{"compound": "RuCo", "space_group": "Cmmm", "method": "r2SCAN meta-GGA", "remark": "doubtful: it includes the strain energy of another functional's geometry", "formation energy per atom [eV atom⁻¹]": 0.30}
{"compound": "intermetallic EuGa₄", "space_group": "I4/mmm, no. 139", "system": "+4.5% biaxial (001) strain at constant perpendicular cell length", "method": "LDA (VWN)", "remark": "doubtful", "mean density of states in a window of roughly ±0.2 eV centred on EF [states/eV per atom]": 0.437, "spin polarization ratio near the Fermi energy [%]": 26.82}
{"compound": "zinc-blende InP", "space_group": "F-43m", "system": "-3% biaxial strain in the (001) plane", "method": "CHGNet 0.3.0 (machine-learned potential)", "E(ε) − E(0) [meV atom⁻¹]": 5.143, "avg. in-plane stress (+ = tension) [GPa]": -1.009}
{"compound": "LiAsF₆", "space_group": "R-3, no. 148", "method": "GGA-PBEsol", "remark": "doubtful: two programs disagree under PBEsol", "V/N [Å^3/atom]": 12.2}
{"compound": "Pt6Li6Zn2SnGe", "space_group": "Fmm2", "method": "MS2", "remark": "doubtful: it includes the strain energy of another functional's geometry", "formation energy per atom [eV atom⁻¹]": -0.44}
{"compound": "Si₃CGe₂", "space_group": "Cm, no. 8", "method": "SCAN", "mean density of states in a window of roughly ±0.4 eV centred on EF [states/eV per atom]": 0.115}
{"compound": "cubic GeTe", "space_group": "Fm-3m", "method": "GGA-PBEsol", "length of lattice vector a [angstrom]": 5.908, "density [g/cm^3]": 6.449, "average distance from each atom to its closest neighbor [angstrom]": 2.954, "measured": "a = 6.01 Å (β, rock-salt, high-temperature phase, stable above 630-700 K), density = 6.19 g/cm³ (β, cubic)"}
{"compound": "intermetallic CdZn₉", "space_group": "Amm2, no. 38", "system": "-0.75% (001) biaxial strain", "method": "GGA-PBEsol", "remark": "doubtful: the k-mesh, or the interpolation on it, may be too coarse", "mean density of states in a window of roughly ±0.2 eV centred on EF [states/eV per atom]": 0.234}
{"compound": "yttrium aluminum zirconium oxide (YAlZrO₅)", "space_group": "Amm2, no. 38", "system": "under 6 GPa pressure", "method": "GGA-PBEsol", "V/N [Å^3/atom]": 12.8}
{"compound": "Li₃NO₄", "space_group": "Pnma, no. 62", "method": "GGA-PBE", "V/N [Å^3/atom]": 9.1}
{"compound": "Al₃P₂As", "space_group": "P3m1, no. 156", "method": "PBE+D3", "me* [m_e]": 0.33}
{"compound": "mercury zinc telluride (HgZn₃Te₄)", "space_group": "P3m1, no. 156", "system": "-1.5% (11-20) biaxial strain", "method": "r2SCAN meta-GGA", "V/N [Å^3/atom]": 29.7}
{"compound": "hafnium niobium silicide (HfNb₃Si₈)", "space_group": "C222, no. 21", "method": "vdW-DF-cx", "remark": "doubtful: it includes the strain energy of another functional's geometry", "formation energy per atom [eV atom⁻¹]": -0.57}
{"compound": "intermetallic Ru₅Ni₃", "space_group": "Pmm2, no. 25", "system": "-1.2% (001) biaxial strain", "method": "GGA-PBEsol", "mean density of states in a window of roughly ±0.2 eV centred on EF [states/eV per atom]": 1.181, "E(ε) − E(0) [meV atom⁻¹]": 6.021, "avg. in-plane stress (+ = tension) [GPa]": -6.556}
{"compound": "lithium gallium sulfide (LiGaS₂)", "space_group": "P2₁, no. 4", "system": "+3.6% strain applied along the [100] axis", "method": "GGA-PBEsol", "length of lattice vector a [angstrom]": 6.777, "b lattice parameter [angstrom]": 6.159, "c [angstrom]": 7.883, "density [g/cm^3]": 2.842, "average distance from each atom to its closest neighbor [angstrom]": 2.288, "shortest bond length from Ga to its first coordination sphere [angstrom]": 2.205, "measured": "unstrained LiGaS2 (Pna21): density = 2.94 g/cm³ (calculated X-ray density)"}
{"compound": "indium gallium arsenide (InGaAs₂)", "space_group": "P3m1, no. 156", "method": "PET-MAD-S 1.6+D3(BJ) (machine-learned potential)", "lowest optical phonon frequency at Γ (imaginary shown as negative) [1/cm]": 52.57}
{"compound": "magnesium manganese telluride (MgMnTe₂)", "space_group": "P3m1, no. 156", "method": "PET-OMat-S (machine-learned potential)", "formation energy per atom [eV atom⁻¹]": -0.49}
{"compound": "Zn₂As₂O₇", "space_group": "C2/m, no. 12", "method": "PBE0", "computed electronic band gap [eV]": 4.62}
{"compound": "intermetallic AuNiCd₂Pb₂", "space_group": "F222, no. 22", "method": "AM05", "bulk modulus B [GPa]": 77}
{"compound": "HfSSe", "space_group": "P-3m1, no. 164", "method": "PBE+D3(BJ)", "density [g/cm^3]": 7.011, "average distance from each atom to its closest neighbor [angstrom]": 2.579, "length of lattice vector a [angstrom]": 3.657, "mean bond length between the Hf site and its 6 nearest neighbours [angstrom]": 2.601, "measured": "a = 3.694 Å (CdI2 type)"}
{"compound": "TiSi", "space_group": "Cmmm", "system": "+2% uniaxial strain along [010], other dimensions held", "method": "MACE-MPA-0 (machine-learned potential)", "lowest optical phonon frequency at Γ (imaginary shown as negative) [1/cm]": 132.8}
{"compound": "lithium nickel tungsten oxide (Li₂NiW₂O₈)", "space_group": "P-1, no. 2", "system": "+2% (010) biaxial strain", "method": "PET-OMat-S (machine-learned potential)", "E(ε) − E(0) [meV atom⁻¹]": 5.735, "avg. in-plane stress (+ = tension) [GPa]": 4.129}
{"compound": "FeN", "space_group": "I4/mmm", "method": "GGA-PBEsol", "density [g/cm^3]": 7.180, "average distance from each atom to its closest neighbor [angstrom]": 2.003, "length of lattice vector a [angstrom]": 2.840, "c [angstrom]": 4.006, "mean bond length between the Fe site and its 6 nearest neighbours [angstrom]": 2.006}
{"compound": "SiSe₂", "space_group": "P6₃/mmc, no. 194", "method": "PBE+D3(BJ)", "relative total energy (Ibam phase taken as zero) [meV atom⁻¹]": 391.2}
{"compound": "trigonal Te", "space_group": "P3₂21, no. 154", "method": "r2SCAN meta-GGA", "V/N [Å^3/atom]": 36.1, "measured": "volume = 33.77 Å³/atom (diffraction)"}
{"compound": "B2 RhAl", "method": "r2SCAN meta-GGA", "mean density of states in a window of roughly ±0.2 eV centred on EF [states/eV per atom]": 0.242, "average electron speed at the Fermi level [10⁵ m/s]": 6.126, "Tm [K]": 2678, "measured": "melting point = 2333 K (phase-diagram study by thermal analysis)"}
{"compound": "Zr₂CN", "space_group": "Pmmm, no. 47", "method": "GGA-PBE", "mean density of states in a window of roughly ±0.4 eV centred on EF [states/eV per atom]": 0.264, "energy difference ΔE with respect to the C2/m ordered configuration [meV atom⁻¹]": -0.085}
{"compound": "ZnSiCl₆", "space_group": "P-3, no. 147", "method": "r2SCAN meta-GGA", "remark": "doubtful", "directional harmonic mean hole mass ⟨1/mh*⟩⁻¹ [m_e]": 3.654}
{"compound": "barium strontium zirconium oxide (BaSrZr₂O₆)", "space_group": "Amm2, no. 38", "system": "+4.5% biaxial (001) strain at constant perpendicular cell length", "method": "rigid-ion Morse (force field)", "remark": "doubtful", "E(ε) − E(0) [meV atom⁻¹]": 67.75, "avg. in-plane stress (+ = tension) [GPa]": 14.70}
{"compound": "InGaPAs", "space_group": "Pmn2₁, no. 31", "system": "+2% (001) biaxial strain", "method": "GGA-PBE", "remark": "doubtful: the gap is so narrow that the bands may be crossed or inverted", "computed Eg (direct) [eV]": 0.051}
{"compound": "WN", "space_group": "P63/mmc", "method": "DFT-LDA", "density [g/cm^3]": 16.83, "average distance from each atom to its closest neighbor [angstrom]": 2.161, "length of lattice vector a [angstrom]": 2.809, "c [angstrom]": 5.711, "minimum distance from W to any other atom [angstrom]": 2.161, "measured": "WN (hexagonal, P-6m2): density = 15940 kg/m³"}
{"compound": "lanthanum titanium oxide (La₂Ti₂O₇)", "space_group": "Fd-3m, no. 227", "system": "at the lattice parameters of La₂Zr₂O₇", "method": "GGA-PBEsol", "remark": "doubtful", "directional harmonic mean hole mass ⟨1/mh*⟩⁻¹ [m_e]": 0.671}